ordered In<sub>0.25</sub>Ga<sub>0.75</sub>As<sub>0.5</sub>Sb<sub>0.25</sub>P<sub>0.25</sub> [Pm, No. 6] by r2SCAN → V/N 25.1 Å^3/atom
RbLiMgSe<sub>2</sub> [I-4m2, No. 119] by r²SCAN+D3(BJ)-ATM → V/N 25.6 Å^3/atom
InCu<sub>3</sub>O<sub>2</sub> [P2, No. 3] by MACE-MPA-0+D3(BJ) (machine-learned potential) (remark: doubtful: it relaxed to a cell whose proportions differ from the given one's by over 8%) → V/N 14.7 Å^3/atom
Pd<sub>7</sub>Cd [Fm-3m, No. 225], ε_[110] = -2.4%, uniaxial by MACE-MPA-0 (machine-learned potential) → V/N 15.9 Å^3/atom
Sc<sub>2</sub>InN<sub>3</sub> [C2/c, No. 15] by r2SCAN → V/N 11.8 Å^3/atom
TaAu<sub>2</sub> [P2<sub>1</sub>/m, No. 11] by HSE06 → V/N 17.3 Å^3/atom
ordered Sn<sub>0.5</sub>Ge<sub>0.5</sub>O<sub>2</sub> [Pmmm, No. 47], ε_[100] = +3%, uniaxial by PBEsol → V/N 11.0 Å^3/atom
TiNbWAl [I4/mmm, No. 139] by PET-OMAD-S (machine-learned potential) → V/N 16.2 Å^3/atom
MgZrRh [P4/nmm, No. 129] by r2SCAN → V/N 18.2 Å^3/atom
chalcopyrite CuGaSe2 [I-42d] by PBEsol → V/N 21.5 Å^3/atom; vs measured: volume = 21.76 Å³/atom (293 K, diffraction)
Cu2In2SeSTe2 [C2] by MACE-MPA-0+D3(BJ) (machine-learned potential) → V/N 26.2 Å^3/atom
In5AlNP5 [Cm] by PET-MAD-S 1.6 (machine-learned potential) → V/N 22.9 Å^3/atom
ordered In<sub>0.2</sub>Al<sub>0.8</sub>P<sub>0.6</sub>As<sub>0.4</sub> [R3m, No. 160] by GFN1-xTB (tight binding) → V/N 22.5 Å^3/atom
B<sub>2</sub>PSb [Pmc2<sub>1</sub>, No. 26] by HSE06 → V/N 14.4 Å^3/atom
Zn3AsBr3 [Pm] by PBEsol → V/N 26.9 Å^3/atom
R-niobium(V) oxide by rVV10 → V/N 14.4 Å^3/atom; vs measured: volume = 14.64 Å³/atom (diffraction)
TaW<sub>2</sub>N<sub>3</sub> [R32, No. 155] by PET-OMAD-S (machine-learned potential) → V/N 10.3 Å^3/atom
TaHfRu<sub>6</sub> [P4/mmm, No. 123] by r²SCAN+SOC → V/N 14.8 Å^3/atom
Ca4ZnO5 [I4] by PBEsol → V/N 12.8 Å^3/atom
bismuth oxysulfide [Pnnm, No. 58], ε_[001] = +1%, uniaxial by PET-MAD-S 1.6 (machine-learned potential) → V/N 18.0 Å^3/atom
KSc<sub>2</sub>NbO<sub>6</sub> [C2/m, No. 12] by PBEsol → V/N 12.4 Å^3/atom
TaNb<sub>5</sub>As<sub>2</sub>P<sub>4</sub> [Imm2, No. 44], -3% isotropic strain within the (001) plane by r²SCAN+SOC → V/N 16.0 Å^3/atom
Ba<sub>5</sub>Bi<sub>2</sub>O<sub>2</sub> [P4/mmm, No. 123] by r2SCAN → V/N 34.5 Å^3/atom
Mg<sub>4</sub>CdZnSe<sub>6</sub> [P2/m, No. 10] by r2SCAN → V/N 20.7 Å^3/atom